In3Ga2Al2As7 [R3m] | GGA-PBEsol | mean atomic volume 25.0 Å³ per atom
Zr2SiAsTe2 [P-4m2], (001) biaxial strain, ε = +1.5% | BEEF-vdW | mean atomic volume 24.5 Å³ per atom
AuMgBi [F-43m], at 3 GPa | HSE | mean atomic volume 23.5 Å³ per atom
Si2GeSn [Fmm2], +1.5% uniaxial strain along [001] | HSE | mean atomic volume 25.6 Å³ per atom
RbK4AuP2 [R-3m] | HSE | mean atomic volume 31.1 Å³ per atom
CsKCa2Sb2 [P4mm] | DFT-LDA | mean atomic volume 38.0 Å³ per atom
MgCd6Se6Te [R3m] | GGA-PBEsol | mean atomic volume 28.7 Å³ per atom
AgAlSe2 [P-4m2] | r²SCAN | mean atomic volume 24.6 Å³ per atom [expt.: AgAlSe2 (I-42d): volume = 23.83 Å³/atom (diffraction)]
Ru2GeGa [P4/mmm] | optB86b-vdW | mean atomic volume 13.7 Å³ per atom
PbSnSSe [Pmm2] | GGA-PBEsol | mean atomic volume 26.5 Å³ per atom
SnSiC [P-3m1], +3% axial strain in the [1-100] direction | GGA-PBEsol | mean atomic volume 18.0 Å³ per atom
BaRh3B2 [P6/mmm], (0001) biaxial strain, ε = -1% | r2SCAN+SOC | mean atomic volume 13.9 Å³ per atom
MgSnSe2 [R-3m] | GGA-PBEsol | mean atomic volume 23.6 Å³ per atom
AlSiTe3 [C2/m] | rVV10 | mean atomic volume 30.1 Å³ per atom
Al2NP [R3m], at 7.5 GPa | DFT-LDA | mean atomic volume 13.8 Å³ per atom
Mo2IrNi [I4/mmm] | GGA-PBEsol | mean atomic volume 13.7 Å³ per atom
YZr2Ni2 [I4/mmm] | r2SCAN+rVV10 | mean atomic volume 19.8 Å³ per atom
LaSi2 [P63mc] | r²SCAN | mean atomic volume 23.2 Å³ per atom
RbK2LaBr6 [R3] | r²SCAN | mean atomic volume 41.8 Å³ per atom
MgCu4Sn [F-43m] | PET-OMAD-S (machine-learned potential) | mean atomic volume 14.1 Å³ per atom
Mg5ScPd3Zn3 [Imm2] | PET-OMat-S (machine-learned potential) | mean atomic volume 17.2 Å³ per atom
β-BeO, +0.5% axial strain in the [001] direction | Tersoff (force field) | mean atomic volume 8.0 Å³ per atom [expt.: unstrained BeO (P42/mnm): volume = 6.97 Å³/atom (diffraction)]
ScCuSnS3 [Cmc21] | SevenNet-0+D3(BJ) (machine-learned potential) | mean atomic volume 19.1 Å³ per atom
D019 WCo3, (10-10) biaxial strain, ε = +1.5% | GGA-PBEsol | mean atomic volume 11.4 Å³ per atom [expt.: unstrained WCo3 (P63/mmc): volume = 11.69 Å³/atom (diffraction)]